| formula | symmetry | case | method | atomic volume [Å³/atom] | expt. |
|---|---|---|---|---|---|
| Hf5Zr3Pt2Cu2 | Cm, No. 8 | - | GGA-PBEsol | 18.8 | - |
| Mg8SeTe7 | Fmm2 | +0.75% biaxial strain in the (100) plane | r²SCAN | 32.9 | - |
| Mn4ZnGaN2 | P-6m2, No. 187 | - | r²SCAN+rVV10 | 11.2 | - |
| InTa3Bi5 | P6/mmm, No. 191 | biaxially strained by -1% in the (10-10) plane | GGA-PBEsol | 27.5 | - |
| S2As2O9 | P21/c, No. 14 | P = 1 GPa | HSE06+D3(BJ) | 13.1 | S2As2O9 (P21/c) at ambient pressure: volume 14.13 Å³/atom (diffraction) |
| TiTaCo5Pt | Pmm2 | - | HSEsol | 11.6 | - |
| Sc2TiNbGe2 | P-4m2, No. 115 | biaxially strained by +3% in the (001) plane | r²SCAN | 19.6 | - |
| Ge5Si10C | P3m1, No. 156 | - | r²SCAN | 19.7 | - |
| Pt2Ag5Au5 | Pmmm, No. 47 | +1% [010] uniaxial strain | MACE-MPA-0 (machine-learned potential) | 17.5 | - |
| SiGe | Cm, No. 8 | - | GGA-PBEsol | 23.2 | - |
| Hf4Ni3Au | Pm | - | GGA-PBEsol | 16.7 | - |
| Ni3Au4 | I4/mmm | -1.2% uniaxial strain along [100] | EAM (force field) | 14.5 | - |